First-principles data

Calculations on wurtzite beryllium oxide with DFT (PBE) yield a volume of 7 Å³/atom. Measurements on it find a volume of 6.90 Å³/atom (diffraction).
Calculations on tetragonal Cr2HfCN2 (space group I4/mmm) with DFT (PBEsol) (remark: not the ground state) yield a volume of 10 Å³/atom.
With hybrid DFT (HSE06), we obtain for CaLa2TiO6 (space group R-3) a computed band gap of 4.8 eV.
Calculations on chalcopyrite AgGaSe2 (space group I-42d) (-3.6% biaxial strain in the (001) plane) with DFT-LDA yield a volume of 24 Å³/atom. As measured, unstrained AgGaSe2 (I-42d) has a volume of 24.42 Å³/atom (diffraction).
With PET-OMAD-S (machine-learned potential), we obtain for orthorhombic W2MoSi6 (space group C222) (+3% equibiaxial strain in (001)) (remark: without LO-TO splitting) a highest zone-center phonon of 416 cm-1.
With PET-OMat-S (machine-learned potential), we obtain for rhombohedral TiNbRu4Al2 (space group R-3m) a shear modulus (Hill average) of 96.78 GPa, a Young's modulus (Hill average) of 252.2 GPa, an elastic constant C11 of 341.8 GPa, an elastic constant C12 of 148.4 GPa, an elastic constant C13 of 148.9 GPa and an elastic constant C33 of 342.4 GPa.
Calculations on δ-zirconium dihydride (space group Fm-3m) with DFT (PBE) yield a lattice constant a of 4.808 Å, a density of 5.574 g/cm³ and a mean distance to the nearest neighbour of 2.082 Å. Experimentally, ZrH2 (tetragonal, I4/mmm) has a density of 5.616 g/cm³.
Calculations on rhombohedral Y2Sc2InN5 (space group R3m) with SevenNet-l3i5 (machine-learned potential) yield a bulk modulus of 181 GPa.
Calculations on trigonal Ge3C2S2 (space group P3) with AM05 yield a computed band gap of 0.0 eV.
Calculations on orthorhombic Nb3MoO8 (space group Cmmm) with PET-OMat-S (machine-learned potential) (remark: without LO-TO splitting) yield a highest zone-center phonon of 644 cm-1.
With DFT (r2SCAN), we obtain for monoclinic In4Al2N4AsP (space group Cm) (uniaxial strain ε = +1% along [010]) a longest distance from As to its first shell of neighbours of 2.573 Å and a mean transverse strain of -0.295 %.
With DFT (PBE), we obtain for a sheet of ZrSSe (+1% biaxial strain in its plane) (remark: doubtful) an ionization potential of 6.0 eV.